In the lab, NaF (Fm-3m) shows a highest zone-centre phonon of 250.5 cm⁻¹. We ran AM05 on B1 NaF (remark: without LO-TO splitting) and found that its highest phonon wavenumber at q = 0 (without LO–TO splitting) is 225 cm-1.

We ran revPBE on α-Na₃SbS₄ and found that its E_f is -0.7 eV atom⁻¹.

In the lab, Ga2O3 (C2/m) shows a shear modulus of 79.9 GPa (single crystal, resonant ultrasound spectroscopy), a Young's modulus of 228 GPa (β, single crystal) and a Poisson's ratio of 0.295 (β, 298 K, Voigt average of measured single-crystal stiffnesses). We ran MS2 on beta-Ga₂O₃ (space group C2/m) and found that its aggregate shear modulus is 73.4 GPa, its isotropic modulus of elasticity E is 193 GPa, its polycrystalline Poisson's ratio ν is 0.315, its elastic stiffness c11 is 229 GPa, its elastic stiffness c12 is 122 GPa and its elastic stiffness c13 is 132 GPa.

In the lab, Ni13Nd3B2 (P6/mmm) shows a = 5.005, c = 10.904 Å (hexagonal, X-ray diffraction). We ran revTPSS on Ni₁₃Nd₃B₂ (space group P6/mmm) and found that its a-axis lattice constant is 4.951 Å and its lattice parameter c is 10.786 Å.

As measured, TaSi2 (P6422) has a = 4.782, c = 6.565 Å (CrSi2 type). We ran RPBE on C40 TaSi2 (space group P6422) and found that its a-axis lattice constant is 4.829 Å and its lattice parameter c is 6.625 Å.

When C14 Al₂Zr is calculated with MACE-MPA-0 (a learned potential that was trained on PBE), at its own relaxed structure and not DFT's, the atomic volume is 18 Å3/atom.

Experiment gives NiCO3 (R-3c) a formation enthalpy of -162.5 kcal/mol (298 K). When gaspéite (NiCO₃) is calculated with PET-OMATPES (a learned potential that was trained on r²SCAN), at its own relaxed structure and not DFT's, the E_f is -1.4 eV atom⁻¹.

Experimentally, CsPb2Br5 (I4/mcm) has a bulk modulus of 11.5 GPa (tetragonal layered, high-pressure diffraction). We ran revTPSS, Reuss's bound, as under hydrostatic pressure on tetragonal CsPb2Br5 (space group I4/mcm) and found that its B_0 is 11 GPa.

Experimentally, SrO (Fm-3m) has a volume of 17.19 Å³/atom (298 K, diffraction). We ran vdW-DF2 on rock-salt SrO (space group Fm3̄m) and found that its atomic volume is 18 Å3/atom.

When In₂Te₃ (space group Imm2) is calculated with HSEsol (remark: of the electrons alone, at long wavelengths), the optical refractive index is 2.97 and the linear birefringence is 0.0238.

As measured, Tl2TeBr6 (P4/mnc) has an optical gap of 2.06 eV (optical). When Tl₂TeBr₆ (space group P4/mnc) (geometry from r2SCAN plus rVV10 nonlocal correlation) is calculated with G0W0@r²SCAN, the calculated bandgap energy is 3.3 eV.

When rock-salt TmTe (4f electrons treated as valence) is calculated with revPBE, the total magnetic moment per atom is 0.6 Bohr magnetons per atom.